GdB3O6 (C2/c): calculated and measured properties

### Volume
| source | value | notes |
|---|---|---|
| PET-OMat-S (machine-learned potential) | 10.12 Å³/atom | calculated |
| DFT-PBE | 10.15 Å³/atom | calculated |
| TPSS | 9.94 Å³/atom | calculated |
| DFT-r2SCAN | 9.8 Å³/atom | calculated |
| DFT-PBEsol | 9.709 Å³/atom | calculated |
| PBE+U | 10.15 Å³/atom | calculated |
| measured | 9.81 Å³/atom | diffraction |